| Formula | Symmetry | Case | Functional | Remark | Average volume per atom [Å³ per atom] | measured |
|---|---|---|---|---|---|---|
| silver aluminum selenide (AgAlSe2) | P4_2/m, tetragonal | - | DFT (PBEsol) | - | 28.1 | AgAlSe2 (I-42d): volume = 23.83 Å³/atom (diffraction) |
| Au2O2Sr | I4_1/amd, tetragonal | - | MACE-MPA-0 (machine-learned potential) | - | 17.6 | - |
| AgAu5Cd2 | I4/mmm | - | SOGGA | - | 17.2 | - |
| CdI2-type nickel dioxide | - | +0.8% uniaxial strain along [1-100] | rVV10 | doubtful: it relaxed to a cell whose proportions differ from the given one's by over 8% | 10.0 | - |